Computed values

compound  symmetry  system  method  remark  result  experiment
BaCdPb  P63/mmc  -  HSE06  without LO-TO splitting  highest optical phonon frequency at Γ 131 1/cm  -
La3AuGa2  P4/mmm  -2.25% biaxial strain in the (001) plane, other dimensions held  PBEsol  without LO-TO splitting  highest optical phonon frequency at Γ 143 1/cm  -
monoclinic MgV2O6  C2/m  -  CHGNet 0.3.0 (machine-learned potential)  -  average volume per atom 14 Å³ per atom  volume = 11.28 Å³/atom (diffraction)
rhombohedral InGa4P3As2  R3m  uniaxial [11-20] strain of +1%  SevenNet-0+D3(BJ) (machine-learned potential)  -  strain energy 0.488 meV atom⁻¹; applied uniaxial stress (σ > 0 for tension) 0.713 GPa  -
Zr3S2Se4  P-3m1  +1% biaxial strain in the (0001) plane  r2SCAN+D3(BJ)  -  relative change in the (0001) interplanar spacing -0.467 %  -
Mg2LaYPd2Si4  C222  -  PBEsol  -  average volume per atom 18 Å³ per atom  -
tetragonal BeCdO2  I-42d  uniaxial [100] strain of +1%  PBEsol on HSE06 bands+SOC  -  mean mobility of electrons over crystal directions at 300 K 113.3 cm2/V·s; μ_n (∥ stress, 300 K) 125.2 cm2/V·s; mean electron mobility transverse to the applied stress at 300 K 107.4 cm2/V·s  -
monoclinic Ac4AsPH4Br2  C2/m  -  r2SCAN+D3(BJ)-ATM  doubtful: it includes the strain energy of another functional's geometry  ΔH_f -1.5 eV atom⁻¹  -
rhombohedral InGa3AlN5  R3m  -  rev-vdW-DF2  -  average electron effective mass 0.15 m_0  -
WNbAl10  P312  -  r2SCAN  -  average volume per atom 16 Å³ per atom  -
orthorhombic Lu3InGaN5  Imm2  -  PBEsol  -  highest zone-center phonon frequency of the computed cell 603.5 1/cm  -
orthorhombic CsMgAgS2  Cmme  (010) biaxial strain, ε = +1.5%  PET-OMAD-S+D3(BJ) (machine-learned potential)  -  strain energy 1.920 meV atom⁻¹; mean biaxial stress (tension positive) 0.798 GPa  -
hexagonal YAlGe  P-62m  -  rSCAN  -  DOS near E_F (about ±0.2 eV) 0.316 states/eV per atom  -
orthorhombic Ca3Ag2Al  Cmmm  -  LAK  -  DOS near E_F (about ±0.2 eV) 0.495 states/eV per atom  -
rhombohedral CaCuF6  R-3  -  WC  doubtful: the average over energy may be far from the value at the Fermi level itself, and can even change the other way  DOS near E_F (about ±0.2 eV) 0.650 states/eV per atom  -
monoclinic SrCa3Pt4Ga2  C2  -  MACE-MPA-0 (machine-learned potential)  -  bulk elastic modulus 71 GPa  -